Simulation summary

Crystal	Space group	Case	Functional	Remark	Result	lab value
Ga₂Ca₂Sr	I4/mmm	-	PET-MAD-S 1.6 (machine-learned potential)	-	E_form -0.37 eV/atom	-
Nb₃Ti₂N₅	C2/m	(010) surface, film thickness 8.6 Å	BLYP	-	near-Fermi-level density of states (DOS, window half-width ≈ 0.2 eV) 0.413 states/eV per atom	-
Al₃CuPd₂	P3̄m1	-	PBEsol	-	near-Fermi-level density of states (DOS, window half-width ≈ 0.2 eV) 0.212 states/eV per atom	-
PdTi₄	I4/mmm	(101) surface, film thickness 9.1 Å	MS-PBEl	-	near-Fermi-level density of states (DOS, window half-width ≈ 0.2 eV) 1.285 states/eV per atom	-
cubic CeO₂	-	-	HSE06	-	calculated band gap 3.62 eV	band gap = 3.23 eV (fluorite, diffuse reflectance)
AuInBi	P63mc	(11-20) surface, 9.0 Å film	r2SCAN	-	vacuum work function 3.82 eV	-
Ga4AlAs2Sb3	Cm	-	LDA	-	calculated energy gap between occupied and unoccupied states 0.025 eV	-
ordered Mg₀.₅Cd₀.₅S	Cm	(010) surface, film thickness 6.1 Å	PBEsol	-	E_surf 0.56 J m⁻²	-
Zn₄NiPtLa₂	Amm2	-	PET-OMat-S (machine-learned potential)	-	bulk modulus B_0 70 GPa	-
RbAu2PSe4	I222	(001) surface, 13.1 Å film	HISS	-	calculated band gap 2.91 eV	-
Ba₆NO₃F₂	C2/m	(010) surface, film thickness 11.7 Å	r2SCAN	-	vacuum work function 2.39 eV	-
Ga₅ZnY	P4/mmm	-	r2SCAN	-	near-Fermi-level density of states (DOS, window half-width ≈ 0.4 eV) 0.324 states/eV per atom	-
Mo₄W₈V	R3̄m	(101̄1) surface, film thickness 11.4 Å	HSE06	-	near-Fermi-level density of states (DOS, window half-width ≈ 0.2 eV) 0.491 states/eV per atom	-
CdAt₂	R3̄m	2D slab, 2-layer-thick film	LDA	-	electron affinity (EA) 4.20 eV	-
Mo₄Co₂NbTa₂	C2/m	-	PBEsol	-	net magnetization 0.25 Bohr magnetons per atom	-
In₃PdSc₄	-	(110) thin film, ca. 9 Å thick, in the ordered crystal's own setting, outermost In sites occupied by Tl	r2SCAN	-	near-Fermi-level density of states (DOS, window half-width ≈ 0.2 eV) 0.759 states/eV per atom	-
SbP	P-1	neutral P-on-Sb antisite, 36-atom cell, P-rich	HSE06+D3(BJ)	doubtful: it includes the strain energy of another functional's geometry	ΔE_f 0.37 eV	-
RuCrNb₂	P4/mmm	-	MACE-MPA-0 (machine-learned potential)	-	bulk modulus B_0 247 GPa	-
Mo₃Nb₂	P4/mmm	-	MS1	-	near-Fermi-level density of states (DOS, window half-width ≈ 0.2 eV) 0.592 states/eV per atom	-
MoTi₃	Fm3̄m	-	r2SCAN	doubtful	near-Fermi-level density of states (DOS, window half-width ≈ 0.4 eV) 1.292 states/eV per atom; spin polarisation near the Fermi level 20.69 %; maximum atom-resolved spin moment 1.062 μB	-
AlMo₂	P3̄m1	-	v2-sregTM	-	near-Fermi-level density of states (DOS, window half-width ≈ 0.2 eV) 0.498 states/eV per atom; average Fermi velocity 5.961 10⁵ m/s	-
IrBa₂O₆	Fm3̄m	-	HSE06	-	calculated band gap 0.00 eV	-
GaAu₂Mn	Fm3̄m	(110) surface, film thickness 4.5 Å	PBEsol	-	net magnetization 1.12 Bohr magnetons per atom	-
Al₄InP₂As₃	I4̄m2	zinc-on-indium substitution, substituted fraction x = 1/5	HSE06	-	calculated widest band gap in the vicinity of the Fermi level 1.702 eV; calculated energy gap between occupied and unoccupied states 0.000 eV; M_tot per cell 1 μB; maximum atom-resolved spin moment 0.071 μB	-
W₅Ta	C2/m	(100) surface, film thickness 14.3 Å	EAM (force field)	-	E_surf 2.94 J m⁻²	-
Nb3Rh	Pm-3n	Cd substituting for Rh, 25% Cd	r²SCAN+rVV10	-	near-Fermi-level density of states (DOS, window half-width ≈ 0.4 eV) 0.922 states/eV per atom	-
Co₃Rh₃MoTa	P6̄m2	-	PBEsol+DMFT	-	largest screened d-shell local moment in the paramagnetic phase 0.343 μB; highest instantaneous on-site magnetic moment of the d electrons 1.788 μB	-
MoHfN₂	P6̄m2	neutral nitrogen antisite on the molybdenum site, 32-site supercell, all Δμ = 0 relative to the elemental phases	PBEsol	-	ΔE_f 1.13 eV	-
Sn₃SiGe₄C₈	Fmm2	-	evGW@r²SCAN	-	calculated band gap 2.06 eV	-
AuMgSb	-	(110) thin film, ca. 11 Å thick, in the ordered crystal's own setting, outermost Mg sites occupied by Cd	r2SCAN	doubtful	vacuum work function 4.47 eV	-
RhCa₂	Fm3̄m	(111) surface, film thickness 15.7 Å	HSEsol	-	calculated band gap 0.00 eV	-
HgCs₂F₄	I4/mmm	(001) surface, film thickness 14.2 Å	HSE06	-	calculated band gap 3.93 eV	-